DFT results

| crystal | space group | case | theory | mean atomic volume [Å^3/atom] | measured |
|---|---|---|---|---|---|
| SiO2 (silica) | No. 14 | +1.5% biaxial strain in the (100) plane | MACE-MPA-0 (machine-learned potential) | 16.1 | unstrained SiO2 (P3221): volume 12.55 Å³/atom (diffraction) |